vdW-DF-cx gives a freestanding sheet of monoclinic In2 Se1 Te1 [Cm, no. 8] (1-layer) (remark: doubtful) an ionization potential (IP) of 5.6 eV.
PBEsol predicts that the point defect Hf_{Ti} in hexagonal Si3 Ti2 Zr3 [P6₃/mcm, no. 193] (25% Hf-doped) has a mean density of states in a window of roughly ±0.4 eV centred on EF of 0.572 states/eV per atom.
Experimentally, InBO3 (R-3c) has a volume of 10.36 Å³/atom (296 K, diffraction). MACE-MPA-0 (machine-learned potential) gives calcite-type InBO₃ an atomic volume of 11 Å3/atom.
PBE gives orthorhombic Ag1 W4 [Fmmm, no. 69] a mean density of states in a window of roughly ±0.2 eV centred on EF of 0.547 states/eV per atom.